DFT results

Q: What does GGA-PBEsol give for perovskite SrFeO3 (remark: doubtful: the k-mesh, or the interpolation on it, may be too coarse)?
A: The net magnetic moment μ is 0.7 μB per atom.
Experimentally, it has a saturation moment per atom of 0.7 μB (in a saturating field, 4 K, pulsed-field magnetization along [111]).

Q: What does GGA-PBE give for fluorite-type CoSi2 [Fm-3m]?
A: The wavenumber of the lowest-lying optical phonon at the Brillouin zone centre (negative if imaginary) is 325.3 cm⁻¹.